DFT results

cubic CuIn5S8 (F-43m) by HSE06 -> theoretical band gap 1.15 eV; vs observed: CuIn5S8 (alloy, Fd-3m): band gap 1.28 eV (300 K, photoresponse edge of a surface barrier)
tetragonal Ni6CuAl (P4/mmm) by r²SCAN -> largest atomic moment 0.63 μB, magnetisation 0.39 T, size of the spin polarisation at Fermi level 50 %, lead of parallel spins over the best other order 38 meV per magnetic atom